Simulation summary

crystal	symmetry	system	method	remark	result	experiment
hexagonal Mn5Si3	P63/mcm	-	rev-vdW-DF2	-	calculated band-gap energy 0.00 eV	band gap 0 eV (metallic, no gap)
titanium nitride	-	at the lattice parameters of TiC	PBE	-	average nearest-neighbor distance 2.166 angstrom; average of the 6 shortest interatomic distances from the N site 2.166 angstrom	-
rhombohedral CuNbO3	R-3c	-	r2SCAN	-	calculated band-gap energy 0.43 eV	CuNbO3 (monoclinic, C2/m): band gap 2.0 eV
hexagonal B2NP	P-6m2	-	rVV10	-	lowest zone-center optical phonon frequency (negative if imaginary) -177.9 1/cm	-
GeSe	F-43m	-	rev-vdW-DF2	-	ΔE_f 0.05 eV per atom	GeSe (Pnma): formation enthalpy -50.3 kJ/mol, or -0.261 eV/atom (298.15 K, fluorine combustion calorimetry)
hexagonal tungsten mononitride	P-6m2	at the lattice parameters of WC	PBEsol+SOC	-	electronic density of states near the Fermi level (within about 0.2 eV) 0.546 states/eV per atom; mean carrier speed at the Fermi energy 6.293 10⁵ m/s	-
Cu2CdGeTe4	I-4	+0.75% biaxial strain in the (110) plane	PET-OMAD-S (machine-learned potential)	-	mean atomic volume 28.4 Å^3/atom	-
trigonal ordered Cd0.8Hg0.2Se	P3m1	-	PET-MAD-S 1.6 (machine-learned potential)	-	ΔE_f -0.66 eV per atom	-
trigonal Cr2Zr2C3Si	P3m1	-	LDA	-	net spin moment 0.16 Bohr magnetons per atom	-
cubic LiAg2Sb	Fm-3m	-	PBE	without LO-TO splitting	highest phonon wavenumber at q = 0 (without LO–TO splitting) 224 1/cm	-
Bi2Te2Se	-	sheet, -0.75% equibiaxial in-plane strain	PBE+rVV10L	-	hole effective mass (harmonic mean over directions) 0.337 m_0; ΔE vs. the undeformed cell 0.903 meV per atom; mean normal membrane stress (tension positive) -0.580 N/m	-
orthorhombic Hf2Ni3Si4	Cmce	(001)-plane biaxial strain: +1%	PBE	-	electronic density of states near the Fermi level (within about 0.4 eV) 0.413 states/eV per atom; ΔE vs. the undeformed cell 2.668 meV per atom; average in-plane normal stress (+ tensile, − compressive) 3.064 GPa	-
orthorhombic Sc2AlN3	Immm	-	r2SCAN	-	effective mass of electrons 0.34 m_0	-
MoWTe4	P-6m2	-	PBE	doubtful	hole effective mass (harmonic mean over directions) 0.540 m_0	-
hexagonal AgCo	P-6m2	at the lattice parameters of RhCo	SCAN	-	electronic density of states near the Fermi level (within about 0.2 eV) 0.528 states/eV per atom; mean carrier speed at the Fermi energy 5.412 10⁵ m/s; near-E_F spin polarization -52.05 %; maximum site-projected spin moment 1.836 μB	-
tetragonal LaRu2P2	I4/mmm	(110)-plane biaxial strain: -1.2%	r2SCAN	-	unit cell dimension a 4.012 angstrom; lattice constant c 10.82 angstrom; volumetric mass density 7.684 g/cm^3; average nearest-neighbor distance 2.493 angstrom; minimum first-shell distance around Ru 2.312 angstrom; d_max from Ru to its first coordination shell 2.312 angstrom	unstrained LaRu2P2 (ThCr2Si2-type tetragonal, I4/mmm): a = 4.025, c = 10.662 Å (powder X-ray diffraction)
orthorhombic Mn2Ni2SiGe	Pmc21	-	PBE	-	mean atomic volume 12.5 Å^3/atom	-
alpha-quartz-type iron phosphate	-	(11-20)-plane biaxial strain: -1.5%	SCAN	not the ground state	maximum site-projected spin moment 4.108 μB	FePO4 (Pnma): ordered moment 4.15 μB (for Fe, at 2 K, by neutron diffraction, on a powder)
AgPd2Ge	Fm-3m	-	PET-OMat-S (machine-learned potential)	-	elastic stiffness constant C11 121.8 GPa; elastic stiffness constant C12 126.4 GPa; elastic stiffness constant C44 4.14 GPa	-
Sr3Al3Si2TaO14	P321	-	SevenNet-l3i5+D3(BJ) (machine-learned potential)	-	mean atomic volume 12.9 Å^3/atom	-
tetragonal CoCuIn2	P4/mmm	-	SevenNet-0 (machine-learned potential)	not the ground state; doubtful: it relaxed to a cell whose proportions differ from the given one's by over 8%	elastic stiffness constant C44 31.57 GPa; Poisson's ratio (Hill) 0.422	-
rhombohedral Sb2Se2Te	R3m	-	PBE+D3(BJ)	without LO-TO splitting	highest phonon wavenumber at q = 0 (without LO–TO splitting) 191 1/cm	-
monoclinic TiPdSi2	P21/m	-	PBEsol	-	mean atomic volume 14.7 Å^3/atom	-
gallium antimonide	-	-	HSE06	-	calculated band-gap energy 0.71 eV	band gap 0.8 eV (80 K, optical absorption edge)
monoclinic Sc3In2AlN6	C2/m	(001)-plane biaxial strain: -1.5%	PET-OMat-S (machine-learned potential)	-	ΔE vs. the undeformed cell 6.741 meV per atom; average in-plane normal stress (+ tensile, − compressive) -6.298 GPa	-
tetragonal zirconium silicon telluride	P4/nmm	at the lattice parameters of ZrGeTe	PBE+D3(BJ)	-	bulk elastic modulus 85 GPa	ZrSiTe (P4/nmm): bulk modulus 40.9 GPa (single crystal, high-pressure single-crystal X-ray diffraction)
trigonal ordered Sn0.2Si0.8C	P3m1	-	PET-OMAD-S (machine-learned potential)	-	lowest zone-center optical phonon frequency (negative if imaginary) 98.98 1/cm	-
monoclinic Pt3PdGeSi3	Pm	uniaxially strained by -1% along [010]	PET-OMat-S (machine-learned potential)	-	mean atomic volume 15.6 Å^3/atom	-
rhombohedral PdFe	R-3m	-	PBEsol	-	net spin moment 1.58 Bohr magnetons per atom	Fe0.5Pd0.5 (alloy, Fm-3m): saturation moment per atom 1.604 μB
monoclinic Zr6Al2CO	C2/m	(001)-plane biaxial strain: +2.4%	PBEsol	-	electronic density of states near the Fermi level (within about 0.2 eV) 0.647 states/eV per atom; ΔE vs. the undeformed cell 15.34 meV per atom; average in-plane normal stress (+ tensile, − compressive) 5.760 GPa	-
rhombohedral KLiBr3	R-3c	-	PBE	-	mean atomic volume 29.0 Å^3/atom	-
cubic MoCo2Ge	Fm-3m	-	PBEsol	doubtful	volumetric mass density 9.688 g/cm^3; average nearest-neighbor distance 2.517 angstrom; unit cell dimension a 5.813 angstrom; average of the 8 shortest interatomic distances from the Mo site 2.517 angstrom	-